{"formula": "RbKLaYO4", "sg": "#10", "xc": "DFT (r2SCAN)", "V/N [Å³ per atom]": 17.8}
{"formula": "cadmium metasilicate", "sg": "#72", "xc": "RS-DDH", "calculated direct band gap [eV]": 5.899, "measured": "CdSiO3 (P21/c): band gap 5.1 eV (powder, 10 K, synchrotron UV-VUV luminescence excitation edge)"}
{"formula": "V2CN", "sg": "P3m1", "xc": "DFT (PBEsol)", "density of states within about 0.4 eV of the Fermi energy [states/eV per atom]": 0.665, "Voigt–Reuss–Hill shear modulus [GPa]": 194.4, "E_VRH [GPa]": 487.9, "C11 [GPa]": 582.8, "C12 [GPa]": 182.9, "C13 [GPa]": 226.3}
{"formula": "NaRhTe2", "sg": "#166", "xc": "TM", "formation energy from the elements [eV per atom]": -0.57}
{"formula": "Ta4Au", "sg": "#87", "xc": "hybrid DFT (HSE06)", "V/N [Å³ per atom]": 17.9}
{"formula": "Sr2AuAs", "sg": "#160", "xc": "DFT (PBEsol)", "V/N [Å³ per atom]": 31.7}
{"formula": "K2NaAuO", "sg": "#123", "xc": "WC", "electron effective mass [m₀]": 0.34}
{"formula": "ordered ZnS0.8Te0.2", "sg": "#160", "case": "pressure: 4.5 GPa", "xc": "DFT (r2SCAN)", "remark": "without LO-TO splitting", "highest phonon wavenumber at q = 0 (without LO–TO splitting) [cm⁻¹]": 364}